Calculated properties

CN2Zr3 [I4/mmm], Va_Zr× (next to 1 C and 5 N), 30 atoms per supercell, pure elements as reference | DFT-r2SCAN | defect formation enthalpy ΔH_f 3.78 eV
Mo2W(010) slab [Cmmm], thickness t = 6.6 Å | DFT-PBEsol (remark: doubtful: it includes the strain energy of another functional's geometry) | surface energy 3.51 J m⁻²
CdMg5O6 [C2/m] | DFT-PBE | ΔE_f -2.40 eV atom⁻¹
HgSeTeZn(11-20) slab [P3m1], thickness t = 10.8 Å | DFT-r2SCAN | ionisation energy 5.55 eV
Al6SbP2As3 [Cm] | MACE-MPA-0 (machine-learned potential) | ΔE_f -0.46 eV atom⁻¹
Sb2SeTe2 [C2/m], (010) surface, 4.2 Å film | DFT-PBE | calculated smallest valence-to-conduction band gap at the same k-point 1.261 eV [expt.: bulk Sb2SeTe2 (alloy, R-3m): band gap 0.42 eV (98 K, FTIR)]
CdSnTe2 [R-3m], (11-20) surface, 6.7 Å film | DFT (LDA) | workfunction 4.87 eV
Cu3Au-type Au3Pd, Va_Pd×, 32-site supercell, μ_Pd at the Pd-rich limit | DFT-PBE | defect formation enthalpy ΔH_f 0.75 eV
Cl8MgMnZn2, freestanding sheet | DFT-PBEsol (remark: doubtful: it includes the strain energy of another functional's geometry) | ΔE_mix vs. isostructural 2D MnZnCl4 and 2D MgZnCl4 -0.321 meV per atom
Al10MoW [P312], Ga_Al (site 2 of 5), 1 in every 30 substituted | DFT-PBEsol | electronic DOS in a window of about ±0.4 eV centered on the Fermi energy 0.189 states/eV per atom
O8ScSi2Ta [I-4m2], In_Si (site 1 of 2), 1 in every 6 substituted | DFT-r2SCAN | substitution energy 8.53 eV
α-Si2Th(110) slab, thickness t = 7.2 Å | DFT (LDA) | calculated band gap 0.00 eV [expt.: bulk Si2Th (I41/amd): band gap 0 eV (a metal, no gap)]
MoSe2, freestanding sheet, biaxially strained in-plane by +0.5% | DFT-PBE | ionisation energy 5.26 eV
Ga2AlNP2 [Imm2], (100) surface, 7.2 Å film | DFT-r2SCAN (remark: doubtful: it includes the strain energy of another functional's geometry) | surface energy 0.95 J m⁻²
LiInO2 [I41/amd], (001) surface, 9.3 Å film | SevenNet-l3i5 (machine-learned potential) | surface energy 0.74 J m⁻²
AlBMo MAB phase, Va_Al×, simulation box of 30 atoms | DFT-r2SCAN | electronic DOS in a window of about ±0.4 eV centered on the Fermi energy 0.229 states/eV per atom